Calculated properties

When antifluorite potassium selenide (under an applied pressure of 1 GPa) is calculated with PBE+SOC, the calculated lowest direct bandgap is 2.445 eV.
When tetragonal platinum(II) sulfide (biaxial ε∥ = -3%, (001) plane) is calculated with r2SCAN+rVV10, the calculated lowest direct bandgap is 0.575 eV. When unstrained PtS (tetragonal, B17, P42/mmc) is measured, the optical gap is 0.8 eV (polycrystal).
When ordered In0.5Ga0.5N in #160 (uniaxial [0001] strain of +0.5%) is calculated with hybrid DFT (HSE06), the calculated lowest direct bandgap is 1.274 eV. In experiments on In0.5Ga0.5N (alloy, wurtzite, P63mc), the band gap is 1.75 eV (film, 295 K, optical absorption).
When ordered Mg0.5Zn0.5O in #187 (biaxial ε∥ = -2%, (0001) plane) is calculated with HSE06@PBE, the calculated lowest direct bandgap is 3.900 eV. Measurements on Mg0.5Zn0.5O (alloy, P63mc) find a band gap of 4.5 eV (film).
When α-quartz silica in #152 (biaxial ε∥ = +1%, (0001) plane) is calculated with GW (G₀W₀@PBEsol), the calculated lowest direct bandgap is 9.152 eV. As measured, unstrained SiO2 (P42/mnm) has an optical gap of 8.75 eV (single crystal, 290 K, optical absorption threshold).
When NaTlSe2 in #166 is calculated with r2SCAN+rVV10, the calculated lowest direct bandgap is 0.587 eV.
When half-Heusler HfPtGe (uniaxial [001] strain of +2.4%) is calculated with GW (G₀W₀@PBEsol), the calculated lowest direct bandgap is 1.517 eV.
We ran GW (G₀W₀@PBE) on half-Heusler NbFeBi in F-43m and found that its calculated lowest direct bandgap is 1.012 eV.